First-principles data

Task: estimate the DFT-r2SCAN result for a Zn atom occupying an In lattice site in Al2InSb3 (Cc) (1 in 6).
Answer: lattice constant a 7.664 angstrom, length of lattice vector b 13.32 angstrom, unit cell dimension c 7.670 angstrom, doped-site bond distance d_avg, averaged over the 4 nearest neighbours 2.656 angstrom and volumetric strain based on volume per atom -1.269 %

Q: What does DFT-r2SCAN give for an Au atom occupying a Zn lattice site in In3Zn2La2 (P2_1/m) (1 in 8)?
A: The lattice constant a is 4.728 angstrom, the length of lattice vector b is 7.452 angstrom, the unit cell dimension c is 10.51 angstrom, the doped-site bond distance d_avg, averaged over the 5 nearest neighbours is 2.826 angstrom and the volumetric strain based on volume per atom is 0.434 %.

Task: estimate the DFT-r2SCAN result for Zn substituting for Mn in MnFe2Al (Fm-3m) (1 in 8) (remark: not the ground state).
Answer: lattice constant a 5.850 angstrom, doped-site bond distance d_avg, averaged over the 8 nearest neighbours 2.497 angstrom and volumetric strain based on volume per atom 0.439 %

Task: estimate the DFT-r2SCAN result for Sn4SiGe5 (Cm).
Answer: lattice constant a 14.10 angstrom, length of lattice vector b 4.237 angstrom and unit cell dimension c 10.44 angstrom

Q: What does DFT-PBEsol give for a K atom occupying a Ba lattice site in BaCO3 (Ama2) (25% K) (remark: doubtful)?
A: The lattice constant a is 9.219 angstrom.

Q: What does DFT-r2SCAN give for a Ge atom occupying a Cd lattice site in stannite SnCdCu2Te4 (1 in 4)?
A: The lattice constant a is 6.264 angstrom, the unit cell dimension c is 12.39 angstrom, the doped-site bond distance d_avg, averaged over the 4 nearest neighbours is 2.878 angstrom and the volumetric strain based on volume per atom is 0.480 %.

Task: estimate the DFT-r2SCAN result for a Hg atom occupying an Al lattice site (next to 2 As and 2 P) in Al3Ga4P3As4 (Cm) (1 in 6).
Answer: lattice constant a 28.35 angstrom, length of lattice vector b 3.972 angstrom, unit cell dimension c 5.583 angstrom, doped-site bond distance d_avg, averaged over the 4 nearest neighbours 2.551 angstrom and volumetric strain based on volume per atom 1.352 %

Task: estimate the DFT-r2SCAN result for a Lu atom occupying a Mg lattice site in chalcopyrite MgSiAs2 (1 in 16).
Answer: lattice constant a 5.943 angstrom, unit cell dimension c 10.64 angstrom, doped-site bond distance d_avg, averaged over the 4 nearest neighbours 2.716 angstrom and volumetric strain based on volume per atom 0.487 %

Q: What does DFT-r2SCAN give for CuYMg (P-62m)?
A: The lattice constant a is 7.469 angstrom, the unit cell dimension c is 3.968 angstrom, the calculated density is 4.593 g/cc, the average distance from each atom to its closest neighbor is 2.834 angstrom and the avg. distance from Mg to its 12 NNs is 3.106 angstrom.
As measured, it has a = 7.445, c = 3.995 Å.

Task: estimate the DFT-r2SCAN result for CoIrLaO6 (P312).
Answer: lattice constant a 5.048 angstrom and unit cell dimension c 5.192 angstrom

Q: What does r2SCAN+D3(BJ) give for a Ga atom occupying a Sn lattice site (site 1 of 2) in SnZrS4 (P1) (1 in 4)?
A: The lattice constant a is 3.627 angstrom, the length of lattice vector b is 6.442 angstrom, the unit cell dimension c is 12.18 angstrom, the doped-site bond distance d_avg, averaged over the 6 nearest neighbours is 2.554 angstrom and the volumetric strain based on volume per atom is -2.447 %.

Q: What does DFT-r2SCAN give for AlInAsSb (Cm)?
A: The lattice constant a is 28.32 angstrom, the length of lattice vector b is 4.332 angstrom and the unit cell dimension c is 7.516 angstrom.